1. CuZn3O4 (Imm2, #44): SevenNet-0 (machine-learned potential) (remark: doubtful: it relaxed to a cell whose proportions differ from the given one's by over 8%) volume 11.7 Å³ per atom
2. rocksalt lithium chloride (Fm-3m, #225), +1% equibiaxial strain in (001): r2SCAN meta-GGA volume 16.9 Å³ per atom [measured: unstrained LiCl (Fm-3m): volume = 17.00 Å³/atom (diffraction)]